## scandium aluminate (ScAlO<sub>3</sub>) (space group Cm), uniaxial strain ∥ [100]: -0.8%
LAK results
calculated smallest direct gap: 3.794 eV

## L12 Ni3Ge (space group Pm-3m)
WC results
lowest optical phonon at the zone centre (negative if imaginary): 140.4 cm⁻¹

## double perovskite Ba<sub>2</sub>CaO<sub>6</sub>Os
GGA-PBE results
formation energy: -2.29 eV per atom

## ordered Sn<sub>0.375</sub>Si<sub>0.625</sub> (space group Pm)
r²SCAN results
remark: doubtful: it includes the strain energy of another functional's geometry
formation energy: 0.14 eV per atom

## rock-salt PbSe (space group Fm-3m), +0.8% uniaxial strain along [110]
LDA results
volume: 27.1 Å³ per atom
observed: unstrained PbSe (Fm-3m): volume 28.45 Å³/atom (120 K, diffraction)

## AlGaN2 (space group P3m1)
PW91 results
volume: 11.4 Å³ per atom

## Cu<sub>2</sub>LaSi (space group R-3m)
GGA-PBEsol results
remark: doubtful
lattice constant c: 15.07 Å

## TiO2-II (space group Pbcn)
MACE-MPA-0 (machine-learned potential) results
remark: without LO-TO splitting
highest zone-center phonon frequency: 792 cm⁻¹
observed: TiO2 (rutile, P42/mnm): highest zone-centre phonon 826 cm⁻¹ (single crystal, B2g mode)